crystal	space group	case	theory	remark	result	expt.
CsCl-type rhodium aluminide	-	(110) face, 10.6 Å film	DFT-PBE	-	work function 4.85 eV	-
orthorhombic NbWTi₂O₈	Immm	-	DFT-r2SCAN	-	volume 11.0 Å³/atom	-
CdZn3O4	P3m1	-	HSE06@PBE	-	calculated widest gap near the Fermi level 1.745 eV; calculated gap between filled and empty levels 1.745 eV	CdZn3O4 (alloy, P63mc): band gap 2.46 eV (film, near-band-edge luminescence)
gallium(III) phosphide	-	(11-20)-oriented film, about 8 Å thick, with As for the outermost P	HSE06@PBE	-	electron affinity 3.45 eV	-
rhombohedral antimony(III) telluride	R-3m	freestanding sheet, 2 layers	r2SCAN+D3(BJ)	-	electron affinity 4.17 eV	-
orthorhombic HfGeTe₄	Cmc2₁	(110) face, 11.5 Å film	DFT-r2SCAN	doubtful: it includes the strain energy of another functional's geometry	surface energy 0.58 J/m2	-
orthorhombic Cu₂BiSbS₄	Pmn2₁	-	DFT-r2SCAN	doubtful	electron effective mass 0.61 m_e	-
InN	F-43m	-	PBEsol+D3(BJ)	-	longitudinal speed of sound in a polycrystal 5.495 km/s; transverse speed of sound in a polycrystal 2.708 km/s; elastic Debye temperature 365.8 K	InN (P63mc): Debye temperature 660 K (calorimetric, fit over narrow temperature range, heat capacity Debye fit)
cubic tungsten	Im-3m	(110) face, 20.1 Å film	vdW-DF-cx	doubtful: it includes the strain energy of another functional's geometry	surface energy 3.78 J/m2	W (bcc, Im-3m): mean surface energy 2.8 J/m²
hexagonal manganese bismuth	P6₃/mmc	(11-20) face, 4.3 Å film	DFT-PBE	-	magnetic moment 1.66 μB/atom	-
LaCu2Si2	I4/mmm	(100) surface, 4.1 Å film	PET-OMAD-S (machine-learned potential)	-	surface energy 1.39 J/m2	-
rhombohedral GeCrTe₃	R-3	-	DFT-r2SCAN	doubtful: the gap is so narrow that the bands may be inverted	electron effective mass 0.74 m_e	-
stishovite (silicon dioxide)	P4₂/mnm	neutral V_Si defect, 24-atom cell	LAK	-	net spin moment of the cell 3.944 μB; largest spin moment on one atom 0.540 μB	-
PbSnSTe	R3m	(11-20) surface, 6.6 Å film	HSE06@PBE	-	electron affinity 3.91 eV	-
MoSSe	P-3m1	sheet, 2 layers	SCAN	-	electron affinity 4.67 eV	-
MoAlB MAB phase	-	Cl_B defect, 1 in 10	DFT-r2SCAN	-	substitution energy 6.56 eV	-
trigonal CdHg₂Te₃	P3m1	Bi_Te defect (next to 1 Cd and 3 Hg), 1 in 12	PBE0	doubtful	net spin moment of the cell 0.000 μB; largest spin moment on one atom 0.000 μB	-
monoclinic Cd₃ZnTeSSe₂	Cm	-	MACE-MPA-0+D3(BJ) (machine-learned potential)	-	shear modulus (Hill average) 14.20 GPa; Young's modulus (Hill average) 38.89 GPa; highest zone-centre vibration of the computed cell 264.1 cm⁻¹; energy of mixing from Cd3ZnS2Se2 and Cd3ZnTe2Se2 in the Cmm2 structure 11.57 meV/atom	-
rhombohedral bismuth(III) telluride	-	freestanding sheet, 1 layer	rev-vdW-DF2	-	electron affinity 4.57 eV	Bi2Te3 (R-3m): electron affinity 5.2 eV
monoclinic PtNiO₄	C2/m	freestanding sheet, 2 layers	PBE+D3(BJ)	-	electron affinity 6.79 eV	-
chalcopyrite cadmium silicon arsenide	-	-	DFT-PBE	-	bulk modulus 59 GPa	-
rhombohedral In₂AlGaO₆	R3	Zn_In defect (site 2 of 2), 25% Zn	DFT-r2SCAN	-	net spin moment of the cell 1 μB; largest spin moment on one atom 0.089 μB	-
Rb2SbBr6	Fm-3m	(111) surface, 18.4 Å film	DFT-PBEsol	-	surface energy 0.06 J/m2	-
hexagonal manganese(II) selenide	P6₃/mmc	(10-10) face, 6.5 Å film	DFT (LDA)	not the ground state	work function 4.98 eV	-